Computed values

GaAl3As4 (Amm2), (100)-plane biaxial strain: -2.4% by GFN1-xTB (tight binding) => volume per atom 21.6 Å³ per atom
SnO (Pmn21) by SevenNet-0 (machine-learned potential) (remark: doubtful: it includes the strain energy of another functional's geometry) => formation energy per atom -1.24 eV per atom [lab value: SnO (P4/nmm): formation enthalpy = -285.8 kJ/mol (298 K, Barin thermochemical tables)]
Au3Ag2Sn (C2/m) by PET-OMat-S (machine-learned potential) (remark: without LO-TO splitting) => maximum zone-center phonon frequency (no LO-TO splitting) 143 cm⁻¹
InGaO3 (Cm) by vdW-DF-C09 (remark: doubtful) => hole effective mass (harmonic mean over directions) 3.711 m₀
face-centered cubic Pd by GGA-PBE => D(E) averaged from about 0.2 eV below to about 0.2 eV above E_F 2.250 states/eV per atom, mean Fermi speed 2.678 10⁵ m/s, Hill shear modulus 43.28 GPa, modulus of elasticity (Hill average) 119.5 GPa, C11 195.2 GPa, C12 153.1 GPa [lab value: shear modulus = 43 GPa (polycrystal, coarse-grained, fully dense), Young's modulus = 117 GPa (99.5% purity), C11 = 234.1 GPa (0 K, adiabatic), C12 = 177.1 GPa (single crystal, 293 K, ultrasonic)]
27R-SiC by AM05 => average electron effective mass 0.39 m₀ [lab value: SiC (phase not stated): electron mass = 0.6 m_e]
GaScN2 (P3m1) by vdW-DF2 => average electron effective mass 0.44 m₀
BiSb3Te6 (R3m), (0001)-plane biaxial strain: -3% by PBE+D3(BJ) => strain perpendicular to the (0001) plane 3.228 %
Na4H3F (P4/mmm) by BLYP+D3(BJ) => volume per atom 12.1 Å³ per atom
In3NPAs (Imm2) by PET-MAD-S 1.6 (machine-learned potential) => formation energy per atom -0.15 eV per atom
B2NP (R3m), +1.5% biaxial strain in the (0001) plane, other dimensions held by HSE06@PBE => theoretical energy gap 1.36 eV
BaFe2Al9 (P6/mmm), (0001)-plane biaxial strain: -0.5% by PET-MAD-S 1.6 (machine-learned potential) => volume per atom 17.9 Å³ per atom
calcite-type ZnCO3 by PBE0@PBE => theoretical smallest direct gap 7.373 eV
HfZrO4 (Pc), +0.5% biaxial strain in the (010) plane by HSE06@PBE => theoretical energy gap 5.72 eV
ZrHf2S4Se2 (P3m1), (0001)-plane biaxial strain: -0.5% by r²SCAN+rVV10 => average electron effective mass 0.53 m₀
ScGa5Al2O12 (R3) by GGA-PBEsol => hole effective mass (harmonic mean over directions) 2.190 m₀